{"formula": "ZrIrIn5", "sg": "P4/mmm, No. 123", "case": "V(In)⁰ (11-fold site), 28-atom cell", "xc": "r²SCAN+SOC", "density of states N(E) averaged over approximately EF ± 0.4 eV [states/eV per atom]": 0.368}
{"formula": "In2AlN2P", "sg": "Pm", "xc": "DFT (r2SCAN)", "lattice parameter along the a axis [angstrom]": 6.232, "b [angstrom]": 3.567, "lattice parameter c [angstrom]": 8.910}
{"formula": "rock-salt ZnO", "case": "vanadium at the Zn position, 3.7% V", "xc": "PBEsol+DMFT", "largest paramagnetic-state d-shell local moment at long times [μB]": 2.939, "maximum short-time (τ = 0) d-shell moment [μB]": 3.017}
{"formula": "Sc4RhNi2", "sg": "R-3m, No. 166", "case": "V(Sc)⁰ (11-fold site), 28-atom cell", "xc": "DFT-LDA", "density of states N(E) averaged over approximately EF ± 0.4 eV [states/eV per atom]": 0.708}
{"formula": "Sc6RhAs2", "sg": "P-62m, No. 189", "case": "(10-10)-oriented surface, 6.3 Å film", "xc": "DFT (PBEsol)", "γ_surf [J m⁻²]": 1.13}
{"formula": "MgHgS2", "sg": "Cm, No. 8", "case": "(010)-oriented surface, 4.1 Å film", "xc": "DFT (r2SCAN)", "γ_surf [J m⁻²]": 0.38}
{"formula": "LaRhNiSnAs", "sg": "P4/nmm, No. 129", "case": "(100)-oriented surface, 6.4 Å film", "xc": "DFT-LDA", "density of states N(E) averaged over approximately EF ± 0.2 eV [states/eV per atom]": 0.910}
{"formula": "V2NiCu", "sg": "P4/mmm", "case": "(110) surface, 5.3 Å film", "xc": "hybrid DFT (HSE06)", "density of states N(E) averaged over approximately EF ± 0.2 eV [states/eV per atom]": 0.633}
{"formula": "Rb2TeSe2", "sg": "Cmc21, No. 36", "case": "(110)-oriented surface, 6.3 Å film", "xc": "MS0", "VBM depth below vacuum [eV]": 3.88}
{"formula": "Nb4N5", "sg": "I4/m, No. 87", "xc": "PET-OMAD-S (machine-learned potential)", "V/N [Å³ per atom]": 11.1, "measured": "volume 11.28 Å³/atom (diffraction)"}
{"formula": "GaAl2PSb2", "sg": "Cm, No. 8", "case": "(010)-oriented surface, 8.4 Å film", "xc": "r²SCAN+D3(BJ)-ATM", "theoretical Eg^dir [eV]": 1.293}
{"formula": "NiAl2", "sg": "C2/m", "case": "(100) surface, 12.8 Å film", "xc": "DFT (PBEsol)", "remark": "doubtful", "density of states N(E) averaged over approximately EF ± 0.2 eV [states/eV per atom]": 0.549}
{"formula": "Ca2HfPt7P3", "sg": "I-4m2", "case": "neutral Ca-on-Pt antisite (site 3 of 4), 26-atom cell, from the pure elements", "xc": "DFT (r2SCAN)", "defect formation energy [eV]": 1.74}
{"formula": "Ba3SeO6", "sg": "R-3, No. 148", "case": "V(O)⁰, 30-atom cell, from the pure elements", "xc": "AM05", "remark": "doubtful: it includes the strain energy of another functional's geometry", "defect formation energy [eV]": 2.36}
{"formula": "Ta3V2C5", "case": "(100) thin film, about 9 Å thick ({211} on the underlying cubic axes), with W for the outermost Ta", "xc": "DFT-LDA", "vacuum work function [eV]": 4.83}
{"formula": "CaAuBiSe3", "sg": "P21/m, No. 11", "case": "(010)-oriented surface, 8.1 Å film", "xc": "PBEsol+D3", "VBM depth below vacuum [eV]": 5.02}
{"formula": "keithconnite (Pd20Te7)", "case": "N(Te) (12-fold site), 1 in 7", "xc": "DFT (r2SCAN)", "mean dopant–neighbour distance over the 12 closest atoms [angstrom]": 3.026, "change in average atomic volume [%]": -0.180}
{"formula": "Co2PtTe6", "sg": "P-31m, No. 162", "xc": "DFT (PBEsol)", "stiffness matrix element C33 [GPa]": 68.18, "stiffness matrix element C44 [GPa]": 30.05, "Voigt-Reuss-Hill Poisson ratio ν_VRH": 0.289, "polycrystalline longitudinal sound velocity [km/s]": 3.479, "transverse wave speed cT in a polycrystalline solid [km/s]": 1.896, "θD^el [K]": 222.8}
{"formula": "KAuBr3", "sg": "C2/m, No. 12", "case": "(100)-oriented surface, 10.8 Å film", "xc": "HISS", "VBM depth below vacuum [eV]": 6.48}
{"formula": "AuRhO2", "sg": "P63/mmc, No. 194", "case": "Au(Rh)⁰, 32-atom cell, from the pure elements", "xc": "DFT (r2SCAN)", "defect formation energy [eV]": 3.58}
{"formula": "Sr2ZrPbO6", "sg": "P21/c, No. 14", "case": "Bi(Zr), 1 in 4", "xc": "r²SCAN+rVV10", "remark": "doubtful: it includes the strain energy of another functional's geometry", "ΔE_sub [eV]": 8.46}
{"formula": "Rb2GeClI2Br", "sg": "Immm, No. 71", "xc": "PET-MAD-S 1.6 (machine-learned potential)", "θD^el [K]": 139.6}
{"formula": "SrCaSnO4", "sg": "Cmcm, No. 63", "xc": "hybrid DFT (HSE06)", "ΔEf [eV/atom]": -2.44}
{"formula": "Pb2FeTaO6", "sg": "Amm2", "case": "neutral O vacancy (next to 2 Ta), 30-atom cell", "xc": "HISS", "remark": "not the ground state", "theoretical maximum bandgap in the neighbourhood of the Fermi energy [eV]": 1.781, "theoretical electronic gap between occupied and empty levels [eV]": 1.781, "total spin moment ms of the cell [μB]": 13, "highest spin moment of any atom [μB]": 4.179}
{"formula": "VW3Rh8", "sg": "C2/m, No. 12", "xc": "DFT (r2SCAN)", "V/N [Å³ per atom]": 14.2}
{"formula": "MgSc5N6", "sg": "C2/m, No. 12", "case": "(010)-oriented surface, 4.7 Å film", "xc": "r²SCAN+rVV10", "density of states N(E) averaged over approximately EF ± 0.2 eV [states/eV per atom]": 0.425}
{"formula": "Fr2NaAsBr6", "sg": "Fm-3m, No. 225", "xc": "GAM", "average ε∞": 3.787, "long-wavelength refractive index n∞ averaged over polarisation directions": 1.946, "birefringence Δn (ne − no)": 0.000}
{"formula": "TiAuZn2", "sg": "F-43m, No. 216", "case": "(110)-oriented surface, 11.0 Å film", "xc": "hybrid DFT (HSE06)", "vacuum work function [eV]": 4.43}
{"formula": "GeSiO4", "sg": "Cmmm, No. 65", "case": "(010)-oriented surface, 6.1 Å film", "xc": "HSEsol", "theoretical VBM–CBM gap [eV]": 4.58}
{"formula": "RuCoNiAl", "sg": "I-4m2, No. 119", "case": "(100)-oriented surface, 3.6 Å film", "xc": "DFT (PBEsol)", "density of states N(E) averaged over approximately EF ± 0.2 eV [states/eV per atom]": 1.174, "spin polarization near the Fermi level [%]": -21.01, "highest spin moment of any atom [μB]": 1.468}
{"formula": "Mg2Zn3S5", "sg": "Imm2", "case": "(100) surface, 7.7 Å film", "xc": "DFT-LDA", "electron affinity (EA) [eV]": 3.67}
{"formula": "Cd4Zn4S7Te", "sg": "Pm", "case": "Al substituting for Zn (site 1 of 4), 1 in 8", "xc": "TM", "remark": "doubtful: it includes the strain energy of another functional's geometry", "ΔE_sub [eV]": 0.44}